Simulation summary

In the lab, NaBiS2 (alloy, Fm-3m) shows a band gap of 1.4 eV (nanostructure, optical absorption). When NaBiS2 (C2/m) is calculated with r²SCAN+rVV10, the calculated band gap is 1.25 eV.

We ran DFT (r2SCAN) on Y7SnN7 (P4/mmm) and found that its calculated band gap is 0.00 eV.

When Ti8Cs3O16 (No. 8) is calculated with DFT (r2SCAN), the calculated band gap is 0.18 eV.

We ran HSE06+D3 on SbAsTeSe2 (No. 14) and found that its calculated band gap is 1.01 eV.

We ran hybrid DFT (HSE06) on ordered Sr0.5Ca0.5ZnO2 (No. 11) and found that its calculated band gap is 3.90 eV.

We ran hybrid DFT (HSE06) on TiSe2S (No. 11) and found that its calculated band gap is 0.87 eV.

When Cu2CaO2 (No. 141) is calculated with hybrid DFT (HSE06), the calculated band gap is 2.74 eV.

When BaK2SiTe4 (No. 114) is calculated with hybrid DFT (HSE06), the calculated band gap is 1.90 eV.